First-principles data

Crystal  Symmetry  Method  Remark  Result  measured
AgCuAl3  P3m1  DFT-PBEsol  without LO-TO splitting  highest zone-center phonon 336 cm-1  -
BP  Fm-3m  SevenNet-l3i5 (machine-learned potential)  -  formation energy 0.77 eV/atom  BP (F-43m): formation enthalpy = -115 kJ/mol (give or take 0.024, from β-rhombohedral boron and white phosphorus, at 298 K, by fluorine combustion calorimetry)